Computed values

At the r²SCAN level, Nb₄SnBa₆O₁₈ [R3̄m] shows a phonon thermal conductivity κ_ph in the direction where it is highest, from the Boltzmann equation with r2SCAN at 300 K of 3.35 W/m-K.
According to r2SCAN+rVV10, BaSbO₂Cl [Cmcm] has a volume per atom of 20.6 Å^3/atom. When it is measured, the volume is 20.63 Å³/atom (diffraction).
According to r2SCAN+rVV10, BaAsF [Cmcm] has a bulk modulus K of 50 GPa.
At the r²SCAN level, AuPdO₂ [C2/m] (spin polarization neglected) shows a calculated electronic band gap of 0.00 eV.
According to r2SCAN+rVV10, ZnGdSi₃ [I4mm] has a formation energy of -0.18 eV atom⁻¹.
At the r²SCAN level, Hf₃C₂O [C2/m] shows a crystal density of 12.94 g/cm3, a signed distance to the hull of all other phases (positive above) of 46 meV/atom, a cohesive energy of the solid of 7.86 eV atom⁻¹ and an electronic DOS g(E_F) of 0.24 per eV per atom.
According to r²SCAN, MoPd3 [R-3m] has a magnetization M of 0.00 μ_B/atom.
At the phonons at Γ and the response to a field (r2SCAN) level, SnGaCuSe₄ [I4̄] shows a zero-frequency dielectric constant ε(0) given to AMSET of 11.6 and an effective polar phonon frequency in energy units of 25 meV.